{"compound": "Fe₃Al₂Si₄", "space_group": "Cmcm", "method": "revTPSS", "volume [Å3/atom]": 12.1, "lab value": "volume = 12.81 Å³/atom (293 K, diffraction)"}
{"compound": "MoPt2-type VPt₂", "method": "DFT (PBEsol)", "volume [Å3/atom]": 14.2, "lab value": "volume = 14.39 Å³/atom (diffraction)"}
{"compound": "rock-salt sodium fluoride", "space_group": "Fm3̄m", "method": "B3LYP", "volume [Å3/atom]": 12.5, "lab value": "volume = 12.49 Å³/atom (341 K, diffraction)"}
{"compound": "ordered In₀.₅Al₀.₅P", "space_group": "I4̄2d", "method": "rVV10", "volume [Å3/atom]": 23.6}
{"compound": "cubic diamond (carbon)", "method": "revTPSS", "volume [Å3/atom]": 5.6, "lab value": "volume = 5.67 Å³/atom (293 K, diffraction)"}
{"compound": "Cr₂(SO₄)₃ (chromic sulfate)", "space_group": "R3̄", "method": "BEEF-vdW", "volume [Å3/atom]": 12.9, "lab value": "volume = 12.30 Å³/atom (diffraction)"}
{"compound": "In(OH)3", "space_group": "R-3", "method": "r2SCANh", "volume [Å3/atom]": 9.0}
{"compound": "ThCr2Si2-type BaPd2As2", "space_group": "I4/mmm", "method": "vdW-DF3-opt2", "volume [Å3/atom]": 21.1}
{"compound": "marcasite chromium diantimonide", "method": "rVV10", "volume [Å3/atom]": 23.8, "lab value": "volume = 22.59 Å³/atom (diffraction)"}
{"compound": "KBO₂ (potassium metaborate)", "space_group": "R3̄c", "method": "SCAN", "volume [Å3/atom]": 13.9, "lab value": "volume = 14.37 Å³/atom (diffraction)"}
{"compound": "corundum-type Mg₄Ta₂O₉", "method": "DFT (PBEsol)", "volume [Å3/atom]": 10.8, "lab value": "volume = 10.82 Å³/atom (diffraction)"}
{"compound": "rutile zinc fluoride", "method": "rVV10", "volume [Å3/atom]": 12.1, "lab value": "volume = 11.55 Å³/atom (diffraction)"}
{"compound": "Ag₇PbP₃S₁₂", "space_group": "P2₁/c", "method": "HSE06+D3", "volume [Å3/atom]": 20.7, "lab value": "volume = 21.37 Å³/atom (293 K, diffraction)"}
{"compound": "ZrCl₃ (zirconium trichloride)", "space_group": "P6₃/mcm", "method": "r2SCANh", "volume [Å3/atom]": 28.5, "lab value": "ZrCl3 (C2/m): volume = 40.84 Å³/atom (diffraction)"}
{"compound": "hcp terbium", "method": "MS2", "volume [Å3/atom]": 30.8, "lab value": "volume = 31.97 Å³/atom (diffraction)"}
{"compound": "cubic Laves phase MgCu₂", "method": "rVV10", "volume [Å3/atom]": 14.7, "lab value": "volume = 14.42 Å³/atom (diffraction)"}
{"compound": "ilmenite nickel(II) titanate", "method": "PBE0", "volume [Å3/atom]": 10.0, "lab value": "volume = 10.08 Å³/atom (diffraction)"}
{"compound": "Al2W3O12", "space_group": "Pbcn", "method": "r2SCAN+D4", "volume [Å3/atom]": 15.2}
{"compound": "L12 FePd₃", "space_group": "Pm3̄m", "method": "r2SCAN-L", "volume [Å3/atom]": 14.7}
{"compound": "ThOSe", "space_group": "P4/nmm", "method": "hybrid DFT (HSE06)", "volume [Å3/atom]": 19.0, "lab value": "volume = 18.88 Å³/atom (100 K, diffraction)"}
{"compound": "KH", "space_group": "Fm-3m", "method": "PBE+D3", "volume [Å3/atom]": 21.8, "lab value": "volume = 23.15 Å³/atom (diffraction)"}
{"compound": "orthorhombic bixbyite manganese sesquioxide", "method": "r2SCAN0", "volume [Å3/atom]": 10.3, "lab value": "volume = 10.44 Å³/atom (diffraction)"}
{"compound": "IrO2", "space_group": "P42/mnm", "method": "PET-OMATPES (a learned potential that was trained on r2SCAN), at its own relaxed structure and not DFT's", "volume [Å3/atom]": 10.8, "lab value": "volume = 10.68 Å³/atom (diffraction)"}
{"compound": "Tm₂ZnS₄", "space_group": "Pnma", "method": "r2SCAN+D4", "volume [Å3/atom]": 22.8, "lab value": "volume = 23.21 Å³/atom (diffraction)"}